Computed values

[SevenNet-l3i5 (machine-learned potential)] Fe2BiLaO6 [No. 155]: cell volume per atom = 12 Å³ per atom
[PW91] NbBiK4Cl12 [No. 166] (remark: doubtful): electron effective mass m* = 2.83 m_e
[LDA] VTl2CS [No. 187], spin-polarized, FM: formation energy = 0.3 eV atom⁻¹
[PET-OMat-S (machine-learned potential)] Ni3Al2 [P4/mmm], +1.5% biaxial strain in the (001) plane: energy relative to the unstrained structure = 1.873 meV per atom, ⟨σ∥⟩ (tension positive) = 1.847 GPa
[GFN1-xTB (tight binding)] ordered Ga0.75Al0.25As [No. 160], uniaxially strained by +3% along [1-100]: energy relative to the unstrained structure = 5.001 meV per atom, σ_uniaxial (tensile > 0) = 2.291 GPa
[PBE+D3(BJ)] TiSSe [P2/m]: cell volume per atom = 19 Å³ per atom
[LDA] ordered Zr0.5Ti0.5O2 [No. 119]: cell volume per atom = 13 Å³ per atom
[RPBE] MoS2, sheet, ε_biax = +2.4% in plane: ionization potential = 5.6 eV
[PET-OMAD-S (machine-learned potential)] Na2CO3 [P63/mmc], +4.5% biaxial strain in the (0001) plane: cell volume per atom = 13 Å³ per atom; vs measured: unstrained Na2CO3 (C2/m): volume = 11.39 Å³/atom (110 K, diffraction)
[LDA] ordered GaP0.5As0.5 [No. 6], ordered Pm structure with 44% unlike-atom pairs: calculated energy band gap = 1.1 eV; vs measured: GaP0.5As0.5 (alloy, F-43m): band gap = 2.05 eV
[PBE] SnNiAg2 [No. 6], (001) in-plane biaxial strain of +2.4%: longest Sn–neighbour distance in the first coordination sphere = 3.338 Å, out-of-plane strain ε⊥ for the (001) orientation = -2.349 %
[PBEsol] IrNiGeSi [Pm], -0.75% biaxial strain in the (001) plane: near-Fermi-level density of states (DOS, window half-width ≈ 0.2 eV) = 0.342 states/eV per atom, energy relative to the unstrained structure = 1.507 meV per atom, ⟨σ∥⟩ (tension positive) = -2.253 GPa
[PBEsol] AlBiO3 [No. 160], at 7.5 gigapascals: mh* (harmonic average over directions) = 1.394 m_e
[HSE06@PBE] GeBi2Te4, sheet: EA = 3.9 eV
[PBE] FeBiO2S [No. 99]: calculated energy band gap = 0.8 eV
[PBEsol] Mn2BiTiO6 [No. 146]: mass density = 6.693 g/cm³, mean nearest-neighbour (NN) spacing = 1.983 Å, lattice parameter along the a axis = 5.239 Å, c-axis length = 14.49 Å, ⟨d⟩ from the Mn site to its 6 NNs = 2.080 Å
[LDA] InLi [No. 227], constrained to the LiCd lattice (remark: without LO-TO splitting): highest-frequency Γ mode without LO–TO splitting = 353 cm^-1
[r2SCAN] Cd2Hg2SSeTe2 [Pmm2]: formation energy = -0.4 eV atom⁻¹
[HSE06@PBE] LaRbS2 [No. 166], (0001) in-plane biaxial strain of -1%: calculated smallest valence-to-conduction band gap at the same k-point = 3.778 eV
[r2SCAN] 4H-Cu: near-Fermi-level density of states (DOS, window half-width ≈ 0.2 eV) = 0.284 states/eV per atom, mean carrier speed at the Fermi energy = 10.57 10⁵ m/s
[PBE] AlScLa2O6 [No. 87], (001) in-plane biaxial strain of -0.8%: calculated smallest valence-to-conduction band gap at the same k-point = 3.449 eV
[GFN1-xTB (tight binding)] Pt3SnSSe7 [No. 156], (0001) in-plane biaxial strain of +1.6%: near-Fermi-level density of states (DOS, window half-width ≈ 0.4 eV) = 0.421 states/eV per atom, energy relative to the unstrained structure = 1.550 meV per atom, ⟨σ∥⟩ (tension positive) = 0.962 GPa
[LDA (VWN)] MoIr2Si6 [P-3m1], at 5 GPa: calculated energy band gap = 0.0 eV
[r2SCAN] VWN [Cm]: mass density = 12.07 g/cm³, mean nearest-neighbour (NN) spacing = 2.010 Å, lattice parameter along the a axis = 5.011 Å, lattice parameter b = 8.706 Å, c-axis length = 4.707 Å, lattice angle β of the conventional cell = 90.19 deg